First-principles data

When AlCoMnTa (F-43m, cubic) (+2.4% biaxial strain in the (110) plane) is calculated with GAM, the theoretical band gap E_g is 0.00 eV.
When PdHf (P4/nmm, tetragonal) (+3% biaxial strain in the (110) plane, other dimensions held) is calculated with HSE06, the theoretical band gap E_g is 0.00 eV.
When CuNb3 (Cmmm, orthorhombic) is calculated with PBEsol+DMFT, the theoretical band gap E_g is 0.00 eV.
We ran HSE12 on C5N4 (R3c, rhombohedral) and found that its theoretical band gap E_g is 8.13 eV.
When beta-As2Te3 (R-3m) (+2.25% biaxial strain in the (0001) plane, other dimensions held) is calculated with HSE06+D3, the theoretical band gap E_g is 0.39 eV. When unstrained As2Te3 (amorphous) is measured, the optical gap is 0.83 eV (298 K, from (αħω)^1/2 extrapolation).
When Sc2Cu2SiGeSe8 (C2, monoclinic) is calculated with HSE06, the theoretical band gap E_g is 2.03 eV.
We ran HSE06+D3 on N (Immm) (at 3 GPa) and found that its theoretical band gap E_g is 8.82 eV. As measured, N2 (Pa-3) has an optical gap of 8.5 eV (film, 6 K, VUV absorption).
We ran HSE06 on Ga3Sn2 (R-3m) and found that its theoretical band gap E_g is 0.00 eV.
We ran DSH on coesite (SiO2) (+0.8% biaxial strain in the (010) plane) and found that its theoretical band gap E_g is 10.09 eV. Experimentally, unstrained SiO2 (phase not stated) has a band gap of 9.0 eV (indirect).
We ran HISS on ZnCdCaSi2 (I-4m2, tetragonal) and found that its theoretical band gap E_g is 0.00 eV.
When C6H10N4O (P-1, triclinic) (at 0.5 GPa) is calculated with vdW-DF-cx, the theoretical band gap E_g is 3.87 eV.
When Be3Hg4Se2Te5 (R3m, rhombohedral) is calculated with SOGGA, the theoretical band gap E_g is 0.00 eV.
We ran HSE06+D3(BJ) on Pt2S2SeTe (P21/m, monoclinic) (at 2 GPa) and found that its theoretical band gap E_g is 0.00 eV.
When Fe2CoPt3 (Cmmm) (at 5 GPa) is calculated with r²SCAN, the theoretical band gap E_g is 0.00 eV.
We ran HSE06 on an ultrathin sheet of MoNb2S6 and found that its theoretical band gap E_g is 0.00 eV.
When RhIr3La2Ge4 (P-4m2, tetragonal) is calculated with r2SCAN+rVV10, the theoretical band gap E_g is 0.00 eV.
We ran rVV10 on PtSn2VSe8 (P3m1, trigonal) (+0.8% uniaxial strain along [0001]) and found that its theoretical band gap E_g is 0.00 eV.
We ran HSEsol on In3Al3P2N3Sb (Pmm2, orthorhombic) and found that its theoretical band gap E_g is 0.00 eV.
When Ta2AgNaN4 (P1, triclinic) (at 8 GPa) is calculated with SCAN, the theoretical band gap E_g is 1.69 eV.
We ran HSE06 on MoO3 (Cmcm, orthorhombic) and found that its theoretical band gap E_g is 1.07 eV. Experiment gives MoO3 (orthorhombic alpha-MoO3, Pnma) a band gap of 3.2 eV.
When Fe6MnGe (P-6m2, hexagonal) (+1.2% uniaxial strain along [11-20]) is calculated with HSE06, the theoretical band gap E_g is 0.00 eV.
We ran r²SCAN on V2Ru2CN3 (Cmmm, orthorhombic) and found that its theoretical band gap E_g is 0.00 eV.
When PSiF7 (P-1, triclinic) is calculated with GW (G₀W₀@PBEsol), the theoretical band gap E_g is 7.20 eV.
We ran HSE06 on MgGeZnSe3 (P3m1, trigonal) (at 0.5 GPa) and found that its theoretical band gap E_g is 0.51 eV.